DFT results

compound; space group; case; theory; remark; result; lab value
Sc3Ca2N4; R-3m; spin-orbit: if heavy; r²SCAN; -; resistivity at 300 K of a square wire 8 nm wide in r2SCAN, with any correction for spin-orbit coupling 31.5 μΩ cm; -
Al14Zn3Ta2Si; R-3m; -; r²SCAN; -; calculated band gap 0.00 eV; -
ZnCdK2P2; Pmm2; temperature: 300; Boltzmann equation in r2SCAN+rVV10; -; "mean lattice thermal conductivity at 300 K by the Boltzmann equation in r2SCAN 2.12 W/(m K); lattice thermal conductivity in r2SCAN with dispersion forces at 300 K in the worst direction 1.05 W/(m K); ratio of the lattice thermal conductivity in r2SCAN with dispersion forces at 300 K in the best direction to that in the worst 2.7; mean width of the phonons, as a share of their frequency, in r2SCAN with dispersion forces at 300 K 2.4 %; share of the lattice thermal conductivity that is tunnelling between modes at 300 K by the Boltzmann equation in r2SCAN 4.68 %"; -
Tm3S4; C2/m; -; r2SCAN+rVV10; -; contrast of the reflectance between polarisations at 1064 nm 60 points; -
PtNiP4; P2_1/c; -; r2SCAN+rVV10; -; formation energy -0.60 eV per atom; -
Bi2O2(TeO3); C2/c; -; r2SCAN+rVV10; -; volume 16.2 Å³ per atom; Bi2O2(TeO3) (Aem2): volume = 16.48 Å³/atom (diffraction)
NbAlO3; C2/m; -; r²SCAN; -; "lattice thermal conductivity in its best direction at 300 K by the Boltzmann equation in r2SCAN 67.95 W/(m K); ratio of the lattice thermal conductivity to the linear expansion at 300 K in r2SCAN 12.40 MW/m"; -
Sn4NaK3S6; Cm; -; r2SCAN+rVV10; -; calculated least direct gap 1.76 eV; -
V6ON5; P-62m; -; r²SCAN; -; formation energy -1.48 eV per atom; -
Al4Ga4OsRu3; P3_212; -; r²SCAN; -; volume 13.8 Å³ per atom; -
Mn3CoB4; Imm2; -; r²SCAN; -; formation energy -0.39 eV per atom; -
BiInAuPt; P-6m2; -; r²SCAN; -; "shear modulus 25 GPa; Young's modulus 69 GPa"; -
HgCdP4; C2221; -; Meep, on r2SCAN+rVV10 with the gap of HSE06; -; "wire-grid extinction ratio at 365 nm 48.5 dB; wire-grid transmittance at 365 nm 59 %"; -
BeMg7Si16O40; P2; -; r²SCAN; -; volume 14.2 Å³ per atom; -
orthorhombic zinc germanium dinitride (320); -; -; r²SCAN; may be polar; surface energy 1.99 J/m²; -
SnBaGeSbAs; R3m; -; strained cells' levels (r2SCAN, without spin-orbit coupling); -; electrons' deformation potential 4.3 eV; -